Computed values

## CoRu₂Sb (Fm3̄m), +3% biaxial strain in the (111) plane
DFT-HSE06 results
calculated Eg: 0.00 eV

## Bi₂O₃ (bismuth oxide) (P4̄2₁c)
HSEsol results
calculated lowest direct bandgap: 2.551 eV
lab value: band gap 2.58 eV (β, tetragonal)

## orthorhombic barium disilicide, +3.6% biaxial strain in the (100) plane
DFT-r2SCAN results
directionally averaged hole effective mass (harmonic mean): 0.566 m_e
average in-plane normal stress (+ tensile, − compressive): 2.066 GPa

## PbTa₅ (Cmmm)
DFT-HSE06 results
bulk elastic modulus: 191 GPa

## Al₂AsIn₃N₄ (Imm2)
PET-OMat-S (machine-learned potential) results
bulk elastic modulus: 114 GPa

## C6Cl2N4S2 (P21/c), at 2 GPa
HSE06+D3 results
calculated lowest direct bandgap: 1.875 eV
directionally averaged hole effective mass (harmonic mean): 3.006 m_e

## Al₃GaN₃P (Cm)
DFT-PBEsol results
ΔHf: -0.89 eV atom⁻¹

## Al₇Co₂Mn₂ (C2/m), +1% biaxial strain in the (001) plane
DFT-PBEsol results
E_strained − E_unstrained: 2.282 meV per atom
average in-plane normal stress (+ tensile, − compressive): 2.712 GPa

## S₂Sb (C2/m), +1.5% biaxial strain in the (001) plane
r2SCAN+D3(BJ) results
E_strained − E_unstrained: 3.176 meV per atom
average in-plane normal stress (+ tensile, − compressive): 1.447 GPa

## RuCo4Al5 (Cmmm), -2.4% biaxial strain in the (001) plane
DFT-PBEsol results
cell volume per atom: 11.4 A^3/atom

## PdCu5P (P4/mmm)
DFT-PBEsol results
spectral reflectance at 589 nm: 66.45 %
real refractive index (589 nm): 1.874
extinction coefficient k at 589 nm: 3.753
real refractive index (193 nm): 1.341
extinction coefficient k at 193 nm: 1.687

## Nb2Mo5W5 (P2/c)
CHGNet 0.3.0 (machine-learned potential) results
cell volume per atom: 16.4 A^3/atom

## Cs3SO4H (P-43m), on the lattice of Cs3SO4F
DFT-PBEsol results
effective mass of electrons: 0.51 m_e

## C₆I₆ (hexaiodobenzene) (P2₁/c)
r2SCAN+D4+SOC results
directionally averaged hole effective mass (harmonic mean): 1.783 m_e

## CoInNi₄ (Pm)
DFT-PBEsol results
ΔHf: 0.09 eV atom⁻¹

## FePt₂Ti (I4/mmm)
WC results
ΔHf: -0.72 eV atom⁻¹

## ordered LaZnAl₀.₇₅In₀.₂₅ (Pm)
DFT-HSE06 results
density of states N(E) averaged over approximately EF ± 0.4 eV: 0.442 states/eV per atom

## CrO₆RaSe (P312), at 6 GPa
DFT-PBEsol results
net magnetic moment μ: 0.22 μB/atom

## KCoO2 (P63/mmc)
DFT-PBEsol results
ΔHf: -1.26 eV atom⁻¹

## Ba₃N₃Si (R3̄)
BLYP results
remark: doubtful: it includes the strain energy of another functional's geometry
ΔHf: -0.71 eV atom⁻¹

## Al₂CrNiRh₄ (P4/mmm)
DFT-PBEsol results
ΔHf: -0.50 eV atom⁻¹

## Ag₂Al₂Sr (P4/nmm)
PET-MAD-S 1.6 (machine-learned potential) results
ΔHf: -0.26 eV atom⁻¹

## CsNa2AsO4 (I-42m)
PET-MAD-S 1.6 (machine-learned potential) results
bulk elastic modulus: 47 GPa

## ordered Cd₀.₆₂₅Hg₀.₃₇₅S (P3m1), +1.6% biaxial strain in the (11-20) plane
DFT-HSE06 results
calculated lowest direct bandgap: 1.133 eV

## Br₆CsMnSc (P312)
DFT-r2SCAN results
highest spin magnetic moment among all atomic sites: 4.515 μB

## O₃₀W₆Zr₇ (P3), on the lattice of Ti7W6O30
r2SCAN+rVV10 results
density of states N(E) averaged over approximately EF ± 0.4 eV: 0.247 states/eV per atom

## α-Fe2O3 (R-3c), +2.25% shear strain between [11-20] and [0001]
PBEsol+DMFT results
largest screened d-shell local moment in the paramagnetic phase: 4.714 μB
highest instantaneous on-site magnetic moment of the d electrons: 4.740 μB

## Fe₂RuSc₃Si₃ (Amm2)
DFT-PBEsol results
cell volume per atom: 14.4 A^3/atom

## CoNi₂Pt₂Ru₃ (Pmmm)
DFT-r2SCAN results
net magnetic moment μ: 0.88 μB/atom

## Rb₂UF₆ (rubidium hexafluorouranate(IV)) (P6̄2m)
BEEF-vdW results
cell volume per atom: 18.1 A^3/atom
lab value: Rb2UF6 (Cmcm): volume 17.70 Å³/atom (diffraction)

## NiO₄V (P2/c), -1.5% uniaxial strain along [010]
DFT-r2SCAN results
density of states N(E) averaged over approximately EF ± 0.4 eV: 0.281 states/eV per atom
DOS spin polarization near EF: 80.76 %
highest spin magnetic moment among all atomic sites: 0.906 μB
E_strained − E_unstrained: 1.390 meV per atom
uniaxial stress σ (positive in tension): -3.388 GPa

## CdI₆K₂Sn (R3), +2% biaxial strain in the (0001) plane, other dimensions held
r2SCANh results
calculated Eg: 2.11 eV